Formula; Space group; System; Functional; Remark; Volume [Å³ per atom]; measured
AgCu4CoSn2; #25; -; optPBE-vdW; -; 15.4; -
MgTiCdGa; #47; -; r²SCAN; -; 17.7; -
MgRuCuZn; #47; +1.2% biaxial strain parallel to (001); PET-MAD-S 1.6 (machine-learned potential); -; 13.8; -
BaCaMn4As4; Pm; -; r²SCAN; "not the ground state; doubtful"; 22.1; -
Pt2GeSn; #43; -; MACE-MPA-0 (machine-learned potential); -; 19.0; -
Ta2Ir5Co; #38; -0.5% biaxial strain parallel to (001); r²SCAN; -; 14.4; -
PbGe9; #119; +1% biaxial strain parallel to (100); GGA-PBEsol; -; 24.7; -
Lu2C; #166; -; MS0; -; 20.4; -
La2Rh2SiGeN2; #74; P = 7.5 GPa; GGA-PBEsol; -; 15.8; -
Ba2FePtO6; Fm-3m; -; GGA-PBEsol; -; 12.7; -
In3Ga2As3Sb2; #44; -1.5% axial strain in the [010] direction; r²SCAN; -; 28.4; -
CsAcSe2; P63/mmc; -; GGA-PBEsol; -; 37.3; -
Al2GaP2As; #107; -; GFN1-xTB (tight binding); -; 17.4; -
Ta7Co6; #166; +3% axial strain in the [0001] direction; GGA-PBEsol; -; 14.1; -
C8H6S2; #14; -; rVV10; -; 11.4; volume 11.96 Å³/atom (173 K, diffraction)
V3SnO8; #3; +0.75% biaxial strain parallel to (100); r²SCAN; -; 10.4; -